{"formula": "C8H8Br4", "sg": "P2_1/c", "case": "P = 0.5 GPa", "xc": "r²SCAN+D3(BJ)", "maximum distance from C to its first-shell neighbors [angstrom]": 1.498, "volume strain εV [%]": -3.702}
{"formula": "BGdPd3", "sg": "Pm-3m", "xc": "PET-OMat-S (machine-learned potential)", "average volume per atom [Å^3/atom]": 16.3, "experiment": "volume = 14.25 Å³/atom (diffraction)"}